Simulation summary

r²SCAN run on KPbVO4 (Pnma) finished: calculated lowest direct bandgap = 3.61 eV
the study of adsorption in HSE06+D4 (starting from r2SCAN's structures) run on tetragonal Zr₃Ge (110) (P4₂/n) finished: HSE06-D4 Ead of O = -2.63 eV
r²SCAN run on hexagonal TbRh₃B₂ (P6/mmm) (remark: 4f moments left out) finished: net spin moment = 0.0 μB per atom
r2SCAN0 run on Sn8Ge7TaF48 (Fmmm) finished: calculated E_gap = 3.1 eV
r²SCAN run on GdHfRh2 (P4/mmm), (110) surface finished: specific surface energy = 1.4 J m-2
r²SCAN run on NbPt3 (I4/mmm) finished: theoretical density = 18.01 g/cm3, energy relative to competing phases = 15 meV atom⁻¹, cohesive energy = 6.58 eV atom⁻¹, DOS(EF) = 0.49 per eV per atom
r2SCAN+D4 run on orthorhombic Ga₂SeS (Pnma) finished: bulk modulus = 32 GPa
r²SCAN run on rhombohedral Li₂CuZn₂ (011̄2) (R3̄m) finished: specific surface energy = 0.9 J m-2
r2SCAN+rVV10 run on rhombohedral SnGe₄Te₄Se (112̄0) (R3m) finished: specific surface energy = 0.5 J m-2
the study of a defect (r2SCAN, against HSE06's band edges) run on Al4C2SeS (I-4), Te on Se's site finished: ΔHf of the defect at EF = E_VBM + Eg/2 in its most favorable growth limit = 0.93 eV, mid-gap defect formation energy minimised over sites and allowed chemical potentials = 0.93 eV
r2SCANh run on HgCdO2 (C2/m) finished: E_f = -0.8 eV atom⁻¹
HSEsol run on monoclinic BiO₂ (C2/c) finished: calculated E_gap = 2.6 eV [observed: band gap = 2.0 eV (powder)]
r²SCAN run on rhombohedral Hf₂CN (R3̄m) finished: net spin moment = 0.0 μB per atom
r2SCAN+rVV10 run on LiGaGe (P63mc) finished: rigidity modulus = 48 GPa, modulus of elasticity = 116 GPa
GGA-PBEsol run on orthorhombic Ti₂Ge₃Si (C222₁) finished: volume = 15 Å^3/atom
HSE06+D3 run on trigonal BiTeI (P3m1) finished: volume = 36 Å^3/atom